Calculations on V9W3Au6C8 (space group P31m) with r²SCAN yield a formation enthalpy of -0.36 eV atom⁻¹. With HSE, we obtain for BiYTeO6 (space group P2_12_12_1) a calculated smallest direct band-gap energy Eg,dir of 4.40 eV, a mass per unit volume of 6.79 g/cm^3 and an energy relative to competing phases of -14 meV/atom. With r²SCAN, we obtain for Bi2OF4 (space group C2/c) an optical dielectric constant calculated with r2SCAN of 3.87. Calculations on Nb6Ba5Cs2O21 (space group R-3m) with r²SCAN yield a magnetic moment of 0.00 μ_B/atom. With r²SCAN, we obtain for Zn5BeGa2Al10O24 (space group C2) a magnetic moment of 0.00 μ_B/atom. With r²SCAN, we obtain for LiCuO2 (space group P21/c) a formation enthalpy of -1.28 eV atom⁻¹. With HSEsol, we obtain for Mg13Cd7Zn14SiSe35 (space group P1) a calculated E_gap of 1.24 eV. Calculations on Rh6Na11KF36 (space group P321) with HSE yield a mass per unit volume of 3.58 g/cm^3. Calculations on the (110) surface of Cs2SnTe3 (space group C2/m) with r²SCAN yield a surface energy γ of 0.12 J m-2. With r²SCAN, we obtain for a (101)-oriented surface of CoTaSi (space group Pnma) (non-spin-polarized) a surface energy γ of 3.05 J m-2. Calculations on TlNi17Nb3Ta2Sb2 (space group P4/mmm) with r²SCAN yield an equilibrium crystal shape (ECS) elongation of 1, a Wulff shape flatness of 7.14, a relative area of the most exposed facet family in the Wulff construction of 79 %, an average surface energy of the equilibrium crystal shape of 0.66 J m-2, an E_f of a 5 nm nanoparticle of -0.104 eV atom⁻¹ and a Wulff shape sphericity Ψ of 0.53. Calculations on Cu3Ir2 (space group P-3m1) with r²SCAN yield an average volume per atom of 12.9 Å³ per atom. With r²SCAN, we obtain for Ga2ZnLu2O7 (space group P6_3mc) a bulk modulus of 181 GPa. Calculations on Ag (space group R-3m) with r2SCAN+rVV10 yield a magnetic moment of 0.00 μ_B/atom. Calculations on Ti6C2N (space group P4_2/mnm) with r²SCAN yield a shear modulus G of 124 GPa and a Young's modulus of 309 GPa. With HSE, we obtain for Sr2YTaO6 (space group P21/c) a calculated E_gap of 5.50 eV. In the lab, it shows a band gap of 4.7 eV (powder, diffuse reflectance). Calculations on γ′-vanadia with r²SCAN yield a mass per unit volume of 3.28 g/cm^3 and a cohesive energy (E_coh) of 5.81 eV atom⁻¹. In experiments on V2O5 (Pmmn), the density is 3.357 g/cm³ and the cohesive energy is 5.56 eV per atom. With r2SCAN+rVV10, we obtain for a neutral Bi vacancy in skippenite (Bi2TeSe2) (space group R-3m) (Bi-rich) a formation energy of 2.81 eV. Calculations on TaTiC (space group R-3m) with r²SCAN yield a magnetic moment of 0.00 μ_B/atom. Calculations on layered hexagonal MoMgN2 (start: r²SCAN) with G₀W₀@r2SCAN yield a minimum direct band gap Eg (G0W0 on r2SCAN) of 2.29 eV and an Eg,dir − Eg (G0W0 on r2SCAN) of 1.02 eV. Calculations on a (111)-oriented surface of InHf (space group Cmcm) with GGA-PBEsol yield a surface energy γ of 1.32 J m-2. With r²SCAN, we obtain for Zr7C6 (space group C2/m) a shear modulus G of 148 GPa and a Young's modulus of 353 GPa. With r²SCAN, we obtain for a (010)-oriented surface of ordered MgSn0.5Si0.5N2 (space group Pc) an ionization potential of 4.57 eV. Calculations on a (103)-oriented surface of PtRu (space group P4/mmm) with r²SCAN yield a surface energy γ of 2.35 J m-2.